formula & space group & system & experimental value & method & remark & result \\
\hline
LiV3O8 & P21/m, no. 11 & - & - & r2SCANh & - & lattice constant a 6.670 Å; lattice constant b 3.538 Å; lattice constant c 11.706 Å; cell angle β 104.80 degrees \\
hexagonal Laves phase YOs2 & - & - & a = 5.307, c = 8.786 Å (MgZn2 type (C14)) & MS2 & - & lattice constant a 5.257 Å; lattice constant c 8.817 Å \\
monoclinic HfO2 & - & - & a = 5.117, b = 5.175, c = 5.291 Å (on the paper's own axes) & LDA & - & lattice constant a 5.048 Å; lattice constant b 5.140 Å; lattice constant c 5.215 Å; cell angle β 99.58 degrees \\
hexagonal YMnO3 & P63cm, no. 185 & - & a = 6.147, c = 11.437 Å (hexagonal ferroelectric, single crystal, 300 K, single-crystal X-ray diffraction) & r2SCAN+D3 & - & lattice constant a 6.097 Å; lattice constant c 11.428 Å \\
Co3O4 & Fd-3m & - & - & RPBE & in its own antiferromagnetic order & net moment 0.0 μB per atom \\
pyrochlore AgSbO3 & - & - & band gap = 2.3 eV (powder, spectroscopic ellipsometry) & r2SCANh & - & computed least direct gap 1.93 eV \\
Eu3Sb4S9 & Pnma, no. 62 & - & a = 16.495, b = 4.031, c = 23.843 Å (diffraction, on the paper's own axes) & r2SCAN+rVV10 & - & lattice constant a 16.252 Å; lattice constant b 3.993 Å; lattice constant c 23.639 Å \\
xenotime YbPO4 & - & - & volume = 11.52 Å³/atom (diffraction) & GGA-PBEsol & - & volume 12 Å³ per atom \\
MgGa2S4 & C2/c, no. 15 & - & - & r²SCAN & - & electronic permittivity 5.15 \\
Cs2ZnGe3Te8 & P212121, no. 19 & - & - & vdW-DF2 & - & energy of formation -0.4 eV per atom \\
Cd4P2I3 & Pbca, no. 61 & - & a = 12.654, b = 12.89, c = 12.725 Å (diffraction, on the paper's own axes) & r2SCAN0 & - & lattice constant a 12.678 Å; lattice constant b 12.990 Å; lattice constant c 12.766 Å \\
Nb2CAs MAX phase & - & - & - & HSE & the same as without the splitting, since it is a metal in HSE06 & highest phonon at Γ with LO-TO splitting 630 cm⁻¹ \\
NaB3O5 & P21/c & - & formation enthalpy = -2299.1 kJ/mol (monoclinic, 298 K) & GGA-PBEsol & - & energy of formation -2.4 eV per atom \\
CrOCl & Pmmn & - & bulk modulus = 29 GPa (orthorhombic FeOCl-type layered ambient phase, single crystal, single-crystal x-ray diffraction in diamond anvil cell) & r2SCANh, Reuss's bound, as under hydrostatic pressure & - & bulk modulus 14 GPa \\
CsSCN & Pnma & - & - & PBE+D3 & - & elastic constant C33 26.3 GPa; elastic constant C44 1.4 GPa; elastic constant C66 2.8 GPa \\
full-Heusler Cu2MnIn & - & - & - & BEEF-vdW & - & energy of formation 0.0 eV per atom \\
PbFCl-type BiOBr & - & - & - & r2SCAN+rVV10 & the highest of several in any direction & LO phonon at Γ 527 cm⁻¹ \\
ScMn2 Laves phase & - & - & - & revPBE & - & volume 15 Å³ per atom \\
half-Heusler LiCdP & F-43m & on the r2SCAN structure & band gap = 1.3 eV (half-Heusler) & r2SCAN0 & - & computed band gap 2.3 eV \\
olivine-type LiMgPO4 & - & - & a = 10.147, b = 5.909, c = 4.692 Å (diffraction, on the paper's own axes) & RPBE & - & lattice constant a 10.391 Å; lattice constant b 6.055 Å; lattice constant c 4.795 Å \\
cubic Cs2AgBiBr6 & - & - & bulk modulus = 27.3 GPa & LDA & - & bulk modulus 33 GPa \\
tetragonal Ni3P & - & - & - & vdW-DF2 & - & net moment 0.0 μB per atom \\
Ca3Cr2Si3O12 & Ia-3d & - & volume = 10.79 Å³/atom (diffraction) & r2SCAN+U, at 300 K with vibrations & - & volume 11 Å³ per atom \\
AlB2-type HoB2 & - & - & volume = 11.85 Å³/atom (diffraction) & optB88-vdW & - & volume 12 Å³ per atom \\